DFT results

When rhombohedral La2AlTe (space group R-3m) is calculated with PBEsol, the volume is 32 Å³ per atom. We ran BEEF-vdW on hexagonal UPt2Sn (space group P63/mmc) (under biaxial strain of +2.4% in the (0001) plane) and found that its magnetic moment is 0.6 μB per atom. We ran DD-PBE0 on orthorhombic CS2 (space group Pbcn) and found that its calculated smallest direct gap is 5.636 eV. When hexagonal TiB2 (space group P6/mmm) (at the lattice parameters of CrB2) is calculated with PET-OMat-S (machine-learned potential), the elastic constant C44 is 374.6 GPa, the Poisson's ratio (Hill average) is 0.166, the longitudinal speed of sound in a polycrystal is 12.88 km/s, the transverse speed of sound in a polycrystal is 8.149 km/s and the elastic Debye temperature is 1360 K. When unstrained TiB2 (P6/mmm) is measured, the C44 is 263.2 GPa (single crystal, 300 K, rectangular parallelepiped resonance), the Poisson's ratio is 0.11 (298 K), the longitudinal speed of sound is 10.79 km/s (ceramic, sample density 4.36 g/cm3), the transverse speed of sound is 7450 m/s (ceramic, ultrasonic) and the Debye temperature is 807 K (calorimetric, low-temperature heat capacity).